Compound; Symmetry; Case; Method; Calculated Eg [eV]; expt.
Ni4InGe3; Im-3m, no. 229; -; optB86b-vdW; 0.00; -
Lu7InO12; Pm; on the lattice of Sc7InO12; DFT-HSE06; 4.52; -
AuCu; Pm-3m, no. 221; -; SCAN+rVV10; 0.00; -
Mg3Te2Cl2; I213, no. 199; -; mBEEF; 3.26; -
ordered Al0.5In0.5O; I4mm, no. 107; -2% uniaxial strain along [110]; DFT-HSE06; 3.47; -
chalcopyrite AgInTe2; -; -1.6% biaxial strain in the (100) plane; evGW0@r2SCAN; 0.92; unstrained AgInTe2 (I-42d): band gap 1.03 eV
Zn6Ta3VO16; Cm, no. 8; -; DFT-HSE06; 5.04; -
HfSi2C3; Pmm2, no. 25; -; DFT-HSE06; 1.09; -
RuIn3; P42/mnm, no. 136; -; HSE03; 0.45; -
CdHg2ZnTe4; P-4m2; +1% biaxial strain in the (110) plane; evGW0@r2SCAN; 0.68; -
Al2CO; P-4m2, no. 115; -; DFT-PBEsol; 0.94; -
Cd2OTe; Pnma, no. 62; -; DFT-HSE06; 0.00; -
H3OI; R3m; on the lattice of H3OBr; MS2; 4.90; -
LiHfIrSi; F-43m, no. 216; -; DFT (LDA); 1.64; -
W2MoPt; P4/mmm, no. 123; -; DFT-HSE06; 0.00; -
rock salt MgSe; Fm-3m, no. 225; -; PBE0; 3.36; MgSe (zinc blende, F-43m): band gap 4.05 eV (300 K)